First-principles data

We ran GGA-PBEsol on NiPtSr₂O₆ (space group No. 148) and found that its volume is 11.6 Å3/atom.

We ran GGA-PBEsol on BiPd₉Fe₂ (space group No. 139) (I4/mmm ordering, 67% unlike pairs) (remark: not the ground state) and found that its volume is 15.0 Å3/atom.

When Al₂CuRh₄Cr (space group No. 123) is calculated with SevenNet-l3i5 (machine-learned potential), the volume is 13.4 Å3/atom.

When ordered In₀.₇₅Ga₀.₂₅As (space group No. 38) ((001) plane strained biaxially by +4.5%) is calculated with r²SCAN, the volume is 29.9 Å3/atom.

We ran DFT-LDA on Au₂InSb (space group No. 123) and found that its volume is 22.0 Å3/atom.

In the lab, S (Fddd) at ambient pressure shows a volume of 25.78 Å³/atom (diffraction). When S (space group No. 139) (at 1 GPa) is calculated with optB88-vdW, the volume is 21.7 Å3/atom.

When InTlB₂O₆ (space group No. 148) ((11-20) plane strained biaxially by -3%) is calculated with r²SCAN, the volume is 10.7 Å3/atom.

We ran MACE-MPA-0 (machine-learned potential) on NbAlCN (space group No. 12) and found that its volume is 10.5 Å3/atom.

When Pd₂CrO₆ (space group No. 12) (AFM stacking of FM (110) layers) is calculated with rev-vdW-DF2, the volume is 11.4 Å3/atom.

As measured, Cd3PCl3 (P-3m1) has a volume of 25.71 Å³/atom (diffraction). When Cd3PCl3 (space group Pm) is calculated with PET-OMat-S (machine-learned potential), the volume is 32.4 Å3/atom.

When AlV₄B₅ (space group No. 38) (at 3 GPa) is calculated with r²SCAN, the volume is 9.4 Å3/atom.

We ran r2SCAN+D4 on In2SeS (space group P-6m2) and found that its volume is 28.3 Å3/atom.